First-principles data

MgZrIrCo [F4̄3m], ε_biax = -1.5% in the (110) plane
functional: MACE-MPA-0 (machine-learned potential)
volume: 15.7 Å3/atom

SrCuAgGeS₃Se [P1]
functional: PBEsol
volume: 21.2 Å3/atom

Rb₃LaCl₆ [R3̄]
functional: HSE06
min. optical phonon freq. at Γ (imag. as negative): 50.44 cm^-1

RhAlCu₄ [P4/mmm]
functional: r2SCAN+SOC
formation energy per atom: -0.08 eV/atom

Mo₃WO₁₂ [Cm]
functional: HSE06
calculated Eg: 2.52 eV

Na₂AcYS₄ [P2/m], at 3 GPa
functional: HSE06
a: 6.864 Å
b lattice parameter: 4.099 Å
unit cell dimension c: 7.132 Å
D_calc: 4.323 g/cm³
mean NN distance: 2.806 Å
min. Y–1NN distance: 2.735 Å

TlHBr [Immm]
functional: WC
volume: 33.0 Å3/atom

CsKTeBr₄I₂ [I4̄m2]
functional: r2SCAN
formation energy per atom: -1.22 eV/atom

scheelite LuVO₄, ε_biax = +1% in the (110) plane
functional: optB88-vdW
calculated Eg: 2.53 eV
experiment: unstrained LuVO4 (I41/amd): band gap 3.79 eV (normal-incidence reflectance maximum)

Al3BP3N [Pmm2]
functional: r2SCAN+D3(BJ)
electron effective mass m*: 0.64 m0

NbIrAgPt [Pmmm]
functional: HSE06
formation energy per atom: -0.18 eV/atom

Li2ThGeS4 [P2/m]
functional: PBEsol
formation energy per atom: -1.31 eV/atom

anatase-type TaNO
functional: HSE06
calculated lowest direct bandgap: 3.096 eV
experiment: TaNO (C2/m): smallest direct gap 2.59 eV (powder, optical)

BaHfAs2O8 [C2/m], at 16 GPa
functional: PBEsol
min. optical phonon freq. at Γ (imag. as negative): -62.09 cm^-1
average high-frequency dielectric constant: 3.824
orientationally averaged refractive index in the long-wavelength limit: 1.956

HfSeH₂ [R3m]
functional: PET-OMAD-S (machine-learned potential)
remark: without LO-TO splitting
highest optical phonon frequency at Γ: 1394 cm^-1

AlInNb₂O₈ [P2]
functional: PBEsol
arithmetic mean of the Voigt and Reuss shear moduli: 71.29 GPa
Young's modulus (Voigt–Reuss–Hill average): 190.7 GPa
highest phonon frequency at q = 0 for the cell used in the calculation: 804.4 cm^-1
energy of mixing ΔE_mix (reference states: InNbO₄ and AlNbO₄, both in space group P2/c): 27.22 meV per atom
ν (Hill average): 0.338
aggregate compressional wave velocity VP: 7.139 km s⁻¹

MgHg₃S₂Te₂ [Pm]
functional: vdW-DF3-opt1
remark: doubtful: it includes the strain energy of another functional's geometry
formation energy per atom: -0.34 eV/atom

Y₃Si₂ [R3̄m]
functional: rVV10
volume: 28.5 Å3/atom

Y4ScAlN6 [C2/m]
functional: AK13
electron effective mass m*: 0.34 m0

ZrTa3C4 [Cmmm]
functional: HSE03
electronic density of states near the Fermi level (within about 0.2 eV): 0.255 states/eV per atom

Ag₂SnGeBr₆ [R3]
functional: r2SCAN
remark: doubtful: this method may have relaxed the cell to another structure than the given one
total (electronic + ionic) dielectric constant: 10.1

Fr₂KLaI₆ [Fm3̄m]
functional: PBEsol
remark: doubtful
hole effective mass (harmonic mean over directions): 1.307 m0

Ru3Pt2Ni [P4/mmm]
functional: LDA
remark: without LO-TO splitting
highest optical phonon frequency at Γ: 260 cm^-1

RbAg₂RhF₆ [R3̄], +1.6% (112̄0) biaxial strain, out-of-plane dimension fixed
functional: PBEsol
strain energy: 2.094 meV per atom
mean in-plane stress σ∥ (positive = tensile): 1.230 GPa